Compound & Space group & Case & experimental value & Method & Remark & Result \\
\hline
Ca$_{7}$Zr$_{8}$Ge(BO$_{3}$)$_{16}$ & R3, no. 146 & - & - & PBE0 & - & V/N 11 Å³ per atom \\
RhPS & P2$_{1}$3, no. 198 & - & - & r2SCAN meta-GGA & - & net spin moment 0.0 μB/atom \\
SrYAgSe$_{3}$(130) surface & Cmcm, no. 63 & - & - & r2SCAN meta-GGA & - & E$_{surf}$ 0.5 J/m² \\
Ti$_{11}$ReB$_{24}$ & R$\bar{3}$m, no. 166 & - & - & r2SCAN meta-GGA & - & V/N 8 Å³ per atom \\
LiZn$_{2}$GaSe$_{4}$(110) surface & I$\bar{4}$2m, no. 121 & atoms: as cut & - & band alignment in G0W0 (on r2SCAN's bands) & - & G0W0 ionization potential 6.59 eV; electron affinity χ at the G_0W_0 level 3.34 eV \\
Y2CS & R-3m & - & - & r2SCAN+rVV10 & - & crystallographic density D$_{x}$ 4.87 g/cm^3; energy above the convex hull of competing phases -46 meV/atom; E$_{coh}$ per atom 6.44 eV per atom \\
HgMoN2(10-13) slab & P6_3mc, No. 186 & - & - & r2SCAN+rVV10 & perhaps lowered by a distortion & E$_{surf}$ 1.2 J/m² \\
Ba$_{3}$O$_{2}$(310) surface & I4$_{1}$md, no. 109 & - & - & r2SCAN meta-GGA & - & E$_{surf}$ 0.3 J/m² \\
ZnBeGe$_{2}$N$_{4}$ & Pc, no. 7 & - & - & HSE06 hybrid DFT & - & theoretical bandgap energy 3.9 eV \\
ordered Bi$_{2}$Te$_{1.5}$Se$_{1.5}$ & Cm, no. 8 & - & - & the study of doping limits (r2SCAN+rVV10, against HSE06's band edges) & - & n-type doping limit (E$_{CBM}$ − E$_{F}$) -0.27 eV; p-type Fermi level limit above E$_{v}$ -0.12 eV \\
Ag$_{2}$CdSiTeS$_{3}$(010) surface & Cm, no. 8 & sites: 1 & - & the study of adsorption in the RPA (on RPBE's orbitals and r2SCAN+rVV10's structures) & - & RPA adsorption energy of CO -0.17 eV \\
Mn3Fe2Ge3 & P63/mcm & interstitial C & - & r2SCAN meta-GGA & - & C–host binding energy for a single guest atom -0.43 eV; relaxation volume Ω$_{rel}$ of an interstitial carbon atom -3.6 Å³; Δμ$_{tot}$ of the cell upon incorporation of a single C atom -3.19 μB \\
CsYCdSe3 & Cmcm & (010) surface & - & r2SCAN+rVV10 & - & electron affinity at the semilocal level 0.72 eV; IE (semilocal DFT) 3.31 eV \\
Li2SiO3 & Cmc21 & - & - & r2SCAN meta-GGA & - & net spin moment 0.0 μB/atom \\
Y$_{6}$Bi$_{17}$CrO$_{36}$ & P1, no. 1 & - & - & r2SCAN meta-GGA & - & crystallographic density D$_{x}$ 7.69 g/cm^3; energy above the convex hull of competing phases 94 meV/atom; E$_{coh}$ per atom 4.72 eV per atom \\
Ba$_{2}$CuS$_{3}$ & Immm, no. 71 & - & - & r2SCAN meta-GGA & - & shear modulus μ 27 GPa; E 68 GPa \\
Th$_{2}$C(0001) surface & R$\bar{3}$m, no. 166 & - & - & r2SCAN+D4 & - & electron work function 3.5 eV \\
NdHfSbO$_{6}$ & P312, no. 149 & - & - & r2SCAN, of the electrons alone, at long wavelengths & - & double refraction 0.134; refractive index n 1.955 \\
Y$_{6}$WO$_{12}$ & R$\bar{3}$, no. 148 & - & volume 13.45 Å³/atom (diffraction) & r2SCAN meta-GGA & - & V/N 14 Å³ per atom \\
Sr$_{2}$MoO$_{5}$ & Pnma, no. 62 & - & - & HSE06 hybrid DFT & - & theoretical smallest valence-to-conduction band separation at the same k-point 3.56 eV \\
alpha-N$_{2}$O$_{4}$ & - & - & volume 12.94 Å³/atom (100 K, diffraction) & r2SCAN+rVV10 & - & V/N 12 Å³ per atom \\
FeVSbO6 & P42nm & - & - & r2SCAN+U+rVV10 & - & largest atomic magnetic moment 4.00 μB; saturation magnetization 0.00 T; FM stabilisation energy against the most favourable competing order -27 meV per magnetic atom \\
β-SnF2 & P212121 & - & SnF2 (C2/c): cohesive energy 3.81 eV per atom (heats of formation); SnF2 (monoclinic, C2/c): density 4.875 g/cm³ (single crystal, 293 K, X-ray) & r2SCAN+rVV10 & - & crystallographic density D$_{x}$ 5.10 g/cm^3; energy above the convex hull of competing phases 13 meV/atom; E$_{coh}$ per atom 4.18 eV per atom \\
Ag2HgSiSe3S & Cm & - & - & r2SCAN meta-GGA & - & E$_{form}$ -0.3 eV per atom \\